Computed values

We ran r²SCAN on ordered Al0.25In0.5Ga0.25P0.25Sb0.75 (space group Pm) and found that its heat of formation is -0.20 eV per atom.
In the lab, CdTe (F-43m) shows a volume of 34.01 Å³/atom (diffraction). We ran GGA-PBEsol on sphalerite-type cadmium telluride and found that its V/N is 34.2 Å^3/atom.